- tetragonal Ga$_8$FeSc$_2$ (space group P4/mmm, #123), (112) surface plane: r²SCAN surface energy 1.1 J/m²
- tetragonal TiErGe (space group P4/nmm, #129): r²SCAN volume 20 Å³ per atom; vs expt.: volume 20.22 Å³/atom (diffraction)
- tetragonal Ga$_3$N$_{20}$O$_{56}$As (space group I-4, #82): HSE06+D3 calculated band gap with spin-orbit coupling 3.35 eV, density 2.29 g/cm³, energy above competing phases 23 meV/atom
- BaCoTeO6 (space group P312): r2SCAN+U bulk modulus 104 GPa